Simulation summary

Zn4SbB3O10 (space group Cm, monoclinic) / PBE / mass density 4.456 g/cc / average nearest-neighbor distance 1.582 Å / length of lattice vector a 7.994 Å / b-axis lattice constant 16.36 Å / unit cell dimension c 3.401 Å / cell angle beta (conventional cell) 105.2 degrees
Ga5AlAs6 (space group P3m1, trigonal) / PBEsol / mass density 5.022 g/cc / average nearest-neighbor distance 2.451 Å / length of lattice vector a 3.994 Å / unit cell dimension c 19.75 Å / As-site bond length averaged over the 4 nearest neighbours 2.453 Å
cubic perovskite BaRuO3 (space group Pm-3m) / r2SCAN / mass density 7.293 g/cc / average nearest-neighbor distance 2.179 Å / length of lattice vector a 4.025 Å / Ba-site bond length averaged over the 12 nearest neighbours 2.846 Å; vs experiment: a = 4.006 Å (powder X-ray diffraction)
ZrVTi2Si4 (space group Pmm2, orthorhombic) / r2SCAN / mass density 4.720 g/cc / average nearest-neighbor distance 2.558 Å / length of lattice vector a 3.586 Å / b-axis lattice constant 7.399 Å / unit cell dimension c 4.644 Å / V-site bond length averaged over the 10 nearest neighbours 2.706 Å
CoGa4 (space group Im-3m) / PBE / mass density 6.464 g/cc / average nearest-neighbor distance 2.415 Å / length of lattice vector a 5.578 Å / Co-site bond length averaged over the 8 nearest neighbours 2.415 Å
RuCuAl (space group F-43m) / PBEsol / mass density 7.209 g/cc / average nearest-neighbor distance 2.429 Å / length of lattice vector a 5.610 Å / Ru-site bond length averaged over the 4 nearest neighbours 2.429 Å
PtPdSnSi (space group Pmc21, orthorhombic) / PBEsol / mass density 10.85 g/cc / average nearest-neighbor distance 2.461 Å / length of lattice vector a 3.719 Å / b-axis lattice constant 6.394 Å / unit cell dimension c 5.771 Å / Sn-site bond length averaged over the 8 nearest neighbours 2.795 Å
NiCuAl (space group P3m1, trigonal) / PBEsol / mass density 6.871 g/cc / average nearest-neighbor distance 2.458 Å / length of lattice vector a 2.644 Å / unit cell dimension c 5.956 Å / Ni-site bond length averaged over the 12 nearest neighbours 2.558 Å
Mg3Al (space group Pm-3m) / PBE / mass density 1.975 g/cc / average nearest-neighbor distance 3.097 Å / length of lattice vector a 4.379 Å / Mg-site bond length averaged over the 12 nearest neighbours 3.097 Å
AuNi3Ag2Sn2 (space group Pmm2, orthorhombic) / PBE / mass density 10.71 g/cc / average nearest-neighbor distance 2.710 Å / length of lattice vector a 4.265 Å / b-axis lattice constant 4.269 Å / unit cell dimension c 7.036 Å / Au-site bond length averaged over the 12 nearest neighbours 2.845 Å
rock salt calcium sulfide (space group Fm-3m, cubic), uniaxially strained by +2% along [001] / PBE / mass density 2.530 g/cc / average nearest-neighbor distance 2.849 Å / shortest S–X distance (X in the first shell) 2.849 Å / maximum first-shell bond length around sulfur 2.915 Å / average strain perpendicular to the loading direction -0.313 %; vs experiment: unstrained CaS (cubic, Fm-3m): density = 2.6 g/cm³
LiZrNbAg (space group Pmm2, orthorhombic) / PBE / mass density 6.781 g/cc / average nearest-neighbor distance 2.693 Å / length of lattice vector a 2.772 Å / b-axis lattice constant 4.458 Å / unit cell dimension c 11.85 Å / Ag-site bond length averaged over the 11 nearest neighbours 2.932 Å
Cd2Mn2O7 (space group Fd-3m) / PBEsol / mass density 6.351 g/cc / average nearest-neighbor distance 1.922 Å / length of lattice vector a 9.776 Å / Mn-site bond length averaged over the 6 nearest neighbours 1.849 Å
ordered In0.5Ga0.5O (space group P63/mmc, hexagonal) / rev-vdW-DF2 / mass density 6.945 g/cc / average nearest-neighbor distance 2.080 Å / length of lattice vector a 3.013 Å / unit cell dimension c 13.17 Å / minimum distance from Ga to any other atom 2.016 Å
HfSiO4 (space group Fmmm) / r2SCAN / mass density 3.207 g/cc / average nearest-neighbor distance 1.716 Å / length of lattice vector a 5.548 Å / b-axis lattice constant 13.48 Å / unit cell dimension c 14.99 Å / Hf-site bond length averaged over the 4 nearest neighbours 1.921 Å; vs experiment: HfSiO4 (hafnon, zircon type, I41/amd): density = 7 g/cm³
titanium monoantimonide (space group P63/mmc, hexagonal), initially wurtzite / r2SCAN / mass density 5.261 g/cc / average nearest-neighbor distance 2.737 Å / length of lattice vector a 4.752 Å / unit cell dimension c 5.475 Å / minimum distance from Ti to any other atom 2.737 Å; vs experiment: a = 4.115, c = 6.264 Å (B8_1)
Nb2TiMoO8 (space group Pmmm, orthorhombic) / PBEsol / mass density 5.661 g/cc / average nearest-neighbor distance 1.988 Å / length of lattice vector a 2.886 Å / b-axis lattice constant 6.767 Å / unit cell dimension c 6.872 Å / Mo-site bond length averaged over the 6 nearest neighbours 2.010 Å
CoRhNiAl3 (space group P4mm) / PBEsol / mass density 6.904 g/cc / average nearest-neighbor distance 2.486 Å / length of lattice vector a 2.909 Å / unit cell dimension c 8.569 Å / Co-site bond length averaged over the 14 nearest neighbours 2.648 Å
Mg4ZrGeO8 (space group C2/m, monoclinic) / PBEsol / mass density 4.150 g/cc / average nearest-neighbor distance 1.960 Å / length of lattice vector a 10.46 Å / b-axis lattice constant 5.994 Å / unit cell dimension c 6.097 Å / cell angle beta (conventional cell) 125.5 degrees
In4GaN2As3 (space group R3m, rhombohedral) / PBE / mass density 5.744 g/cc / average nearest-neighbor distance 2.322 Å / length of lattice vector a 3.969 Å / unit cell dimension c 49.71 Å / N-site bond length averaged over the 4 nearest neighbours 2.289 Å
Ba-122 (Ba122) / PBE (remark: doubtful) / mass density 6.634 g/cc / average nearest-neighbor distance 2.547 Å / length of lattice vector a 3.972 Å / unit cell dimension c 12.65 Å / Ba-site bond length averaged over the 20 nearest neighbours 3.656 Å; vs experiment: a = 3.962, c = 13.017 Å (tetragonal ThCr2Si2-type, powder, 297 K, X-ray diffraction)
Al2SeS (space group R3m) / PBE+D3(BJ) / mass density 2.990 g/cc / average nearest-neighbor distance 2.382 Å / length of lattice vector a 3.637 Å / Al-site bond length averaged over the 4 nearest neighbours 2.428 Å
Cu2Pt (space group R32, rhombohedral) / PBEsol / mass density 13.80 g/cc / average nearest-neighbor distance 2.618 Å / length of lattice vector a 4.581 Å / unit cell dimension c 12.79 Å / Cu-site bond length averaged over the 12 nearest neighbours 2.634 Å
TiMo2TaTe8 (space group Pmm2, orthorhombic) / rev-vdW-DF2 / mass density 7.625 g/cc / average nearest-neighbor distance 2.761 Å / length of lattice vector a 3.611 Å / b-axis lattice constant 13.90 Å / unit cell dimension c 6.254 Å / Ta-site bond length averaged over the 6 nearest neighbours 2.786 Å